WMo₄Ni (P3m1) by EAM (force field) => average volume per atom 16.5 Å3/atom
K2AgAuSe2 (P-6m2) by PBEsol => B0 35 GPa
NaNi₂In₂ (C2/m) by HSE06 => B0 56 GPa
sodium hexafluorotantalate (P4₂/mcm), applied [001]–[110] shear of +4.5% by PBEsol => calculated lowest direct bandgap 6.278 eV
sulfur (P2₁/c), (010)-plane biaxial strain: +2% by r²SCAN+D3(BJ) => average volume per atom 24.8 Å3/atom; vs measured: unstrained S (P21/c): volume = 24.41 Å³/atom (diffraction)
Hf2FeSi (Pmmn) by HSE06 => near-Fermi-level density of states (DOS, window half-width ≈ 0.2 eV) 0.451 states/eV per atom, spin polarization ratio near the Fermi energy -3.72 %, max. atomic spin moment ms 2.676 Bohr magnetons
Mg₃Bi₂S₂Cl₈ (C2/m) by PBEsol+D3(BJ) => electron band mass 0.93 m_e
Ga₄Te₂SeS (Pm), -1% [010] uniaxial strain by HSE06+D3 => lattice parameter along the a axis 6.708 Å, b-axis length 3.861 Å, unit-cell edge length c 8.601 Å, ρ 4.924 g/cm^3, average nearest-neighbour interatomic distance 2.460 Å, shortest center-to-vertex distance in the S coordination polyhedron 2.345 Å
SrAl₂HfO₆ (R32) by SevenNet-l3i5 (machine-learned potential) (remark: without LO-TO splitting) => ω_max(Γ) 758 1/cm
SiCl3 (R-3), +0.75% shear strain between [1-100] and [11-20] by HSE06+D3 => calculated band gap 6.40 eV
VHfS₂Se₂ (P3̄m1) by HSE06 => max. atomic spin moment ms 1.376 Bohr magnetons
Pb3SnSe2Te2 (P4/mmm) by PET-OMAD-S (machine-learned potential) => average volume per atom 30.6 Å3/atom
Zr₂AuNiCu₂In₂ (P4̄m2) by LDA (remark: doubtful: it includes the strain energy of another functional's geometry) => formation energy -0.37 eV per atom
Ta₄FeCu₃ (P4/mmm) by r2SCAN => average volume per atom 14.6 Å3/atom
Mo₂Co₂Al (Immm), at the lattice parameters of Ti₂Co₂Al by r2SCAN => average nearest-neighbour interatomic distance 2.387 Å, mean distance between the molybdenum site and the 11 closest atoms 2.690 Å
lutetium dicarbide (C2/c) by PBEsol => θD^el 348.4 K
D022 niobium trialuminide by SevenNet-0 (machine-learned potential) => average volume per atom 16.1 Å3/atom
Nb2Pt5Al (Pmmm) by LDA => near-Fermi-level density of states (DOS, window half-width ≈ 0.2 eV) 1.029 states/eV per atom
Pb₃Zn₃Se₄Te₂ (P3m1) by PBEsol => formation energy -0.36 eV per atom
tetragonal perovskite SRO (I4/mcm) by r2SCAN => lattice parameter along the a axis 5.516 Å, unit-cell edge length c 7.973 Å, ρ 6.480 g/cm^3, average nearest-neighbour interatomic distance 2.099 Å; vs measured: SrRuO3 (orthorhombic, Pnma): density = 6.484 g/cm³
CdZn₄S₂Se₃ (R3m), (0001)-plane biaxial strain: -2.4% by optPBE-vdW => electron band mass 0.12 m_e
Sr2SnH8 (C2/m), +2% biaxial strain in the (001) plane by HSE06 => d_max from H to its first coordination shell 2.433 Å, out-of-plane strain ε⊥ for the (001) orientation -1.020 %
CuClI (P-1), +1.5% uniaxial strain along [100] by OFR2 => near-Fermi-level density of states (DOS, window half-width ≈ 0.2 eV) 0.585 states/eV per atom
C₁₀H₁₀F₆IN₂P (C2/m), (100)-plane biaxial strain: -1.5% by rVV10 (remark: doubtful) => directional harmonic mean hole mass ⟨1/mh*⟩⁻¹ 1.661 m_e
ScSeF (P6₃mc) by PBEsol => directional harmonic mean hole mass ⟨1/mh*⟩⁻¹ 0.772 m_e, VRH shear modulus G 37.65 GPa, Young's modulus E in the Hill approximation 98.26 GPa, elastic stiffness constant C11 137.0 GPa, elastic stiffness constant C12 59.97 GPa
Ba₂AsVN₄ (P4mm) by HSE06 => calculated band gap 0.00 eV
WCo₂Al₃ (P4/mmm) by LDA => average volume per atom 12.3 Å3/atom
Rb₂NaSmCl₆ (Fm3̄m), at the lattice parameters of Cs₂NaSmCl₆ by r2SCAN => calculated band gap 0.00 eV
Rb₂TeO₂F₄ (I4/m) by PBEsol => VRH shear modulus G 6.13 GPa, Young's modulus E in the Hill approximation 16.28 GPa, elastic stiffness constant C44 5.74 GPa, transverse elastic wave velocity in the polycrystal 1.224 km s⁻¹, θD^el 154.9 K
VCrPt₆ (P4/mmm), +1.5% (001) biaxial strain, out-of-plane dimension fixed by BEEF-vdW => magnetic moment 0.50 Bohr magnetons per atom
TiAuAl (P6₃/mmc), (101̄0)-plane biaxial strain: -1.5% by HSE06 => average volume per atom 15.9 Å3/atom
Ti4CoPd (P4/mmm) by MACE-MPA-0 (machine-learned potential) => elastic stiffness constant C44 67.44 GPa, νH 0.367, polycrystalline longitudinal sound velocity 5.824 km s⁻¹, transverse elastic wave velocity in the polycrystal 2.669 km s⁻¹, θD^el 361.2 K